Simulation summary

CdSnWO6 (P42nm), (100) surface, 4.8 Å film
functional: DFT-HSE06
valence band maximum below the vacuum level: 8.36 eV

AlB2N3 (P63/mcm), atomically thin sheet, 1 layer
functional: N12
valence band maximum below the vacuum level: 5.20 eV

K5H3F2(010) (C2/m), 5.8 Å film
functional: PBEsol+D3
valence band maximum below the vacuum level: 3.15 eV

zircon-type LuVO4 (I41/amd), (100) surface, 10.5 Å film
functional: MS-PBEl
valence band maximum below the vacuum level: 7.37 eV

mercury tin selenide (HgSnSe) (P3m1), (11-20) face, 10.3 Å film
functional: TASK
valence band maximum below the vacuum level: 4.71 eV

ThSe2Cl2 (C2/m), atomically thin sheet, 3 layers
functional: rVV10
valence band maximum below the vacuum level: 5.84 eV

ZrOTe (P4/nmm), atomically thin sheet, 2 layers
functional: r2SCAN+D3(BJ)
valence band maximum below the vacuum level: 5.44 eV

CaTaNO2 (I4/mcm), (100) surface, 10.9 Å film
functional: r2SCAN+D3(BJ)
valence band maximum below the vacuum level: 5.18 eV

CrSCl (P3m1), atomically thin sheet, 1 layer
functional: HLE17
valence band maximum below the vacuum level: 8.32 eV

Sb2Se3 (P21/m), (010) surface, 4.0 Å film
functional: DFT-PBEsol
valence band maximum below the vacuum level: 5.27 eV
measured: Sb2Se3 (orthorhombic, Pbnm setting, Pnma): ionisation energy = 5.13 eV ((100) face, XPS valence band edge and secondary electron cut-off)

W2SnS4Se2, atomically thin sheet
functional: DFT (LDA)
remark: doubtful
valence band maximum below the vacuum level: 5.78 eV

vanadium tin sulfide (VSnS4) (Pmn21), atomically thin sheet, 2 layers
functional: r2SCAN+rVV10
remark: doubtful: the cells may differ in a second way, such as a distortion that only some of them made, so their differences needn't come from the stated change
valence band maximum below the vacuum level: 6.40 eV

yttrium indium iodide (YInI6) (C2), atomically thin sheet, 1 layer
functional: rVV10
valence band maximum below the vacuum level: 6.45 eV

copper niobium oxide (CuNbO3) (P-1), (010) face, 13.5 Å film
functional: DFT-PBEsol
valence band maximum below the vacuum level: 5.39 eV

InSbS (C2/m), atomically thin sheet, 1 layer
functional: mTASK
valence band maximum below the vacuum level: 5.48 eV

GaAl4N2As3(11-20) (R3m), 3.7 Å film
functional: DFT-HSE06
remark: doubtful: the cells may differ in a second way, such as a distortion that only some of them made, so their differences needn't come from the stated change
valence band maximum below the vacuum level: 5.89 eV

cesium copper selenide (CsCuSe) (Cmcm), (100) face, 5.4 Å film
functional: HISS+SOC
valence band maximum below the vacuum level: 3.21 eV

Fe-Al compound FeAl3 (P42/mnm), (001) face, 12.6 Å film
functional: DFT-PBEsol
valence band maximum below the vacuum level: 3.93 eV

tin bismuth selenide (SnBiSe3) (P21/m), (010) face, 4.0 Å film
functional: MS1
valence band maximum below the vacuum level: 4.64 eV

HgIn2PbCl4 (C2/m), (010) surface, 6.5 Å film
functional: DFT-PBEsol
valence band maximum below the vacuum level: 5.04 eV

indium gallium phosphide (InGa2P3) (C2/m), (100) face, 6.0 Å film
functional: MS-B86bl
valence band maximum below the vacuum level: 4.60 eV

HfTi2SiO8(100) (Imm2), 9.6 Å film
functional: TM
valence band maximum below the vacuum level: 7.33 eV

lead iodide (PbI2) (P3m1), atomically thin sheet, 3 layers
functional: r2SCAN+rVV10
valence band maximum below the vacuum level: 6.47 eV

Sr-Mg-Sn compound SrMgSn (Pnma), (001) face, 4.4 Å film
functional: DFT-PBEsol
valence band maximum below the vacuum level: 2.77 eV

TlO3Cl (R3m), (11-20) surface, 6.0 Å film
functional: DFT-PBEsol
valence band maximum below the vacuum level: 6.73 eV

Cu2SiSeTe2(010) (Cmc21), 3.5 Å film
functional: HSEsol
valence band maximum below the vacuum level: 5.53 eV

lithium chloride (LiCl) (P42/mnm), (101) face, 10.1 Å film
functional: DFT-HSE06
valence band maximum below the vacuum level: 8.37 eV

InAt3 (C2/m), atomically thin sheet, 1 layer
functional: r2SCAN+D3(BJ)
valence band maximum below the vacuum level: 6.04 eV

cadmium oxide (CdO) (I4/mcm), (110) face, 10.8 Å film
functional: OFR2
valence band maximum below the vacuum level: 4.75 eV

cesium silver fluoride (Cs3AgF4) (Immm), (100) face, 4.0 Å film
functional: HISS
valence band maximum below the vacuum level: 4.97 eV

indium aluminum telluride (InAlTe3) (P21/c), (010) face, 4.1 Å film
functional: DFT-r2SCAN
valence band maximum below the vacuum level: 5.54 eV

RbAlO2 (I-42d), (110) surface, 15.8 Å film
functional: DFT-PBEsol
valence band maximum below the vacuum level: 4.73 eV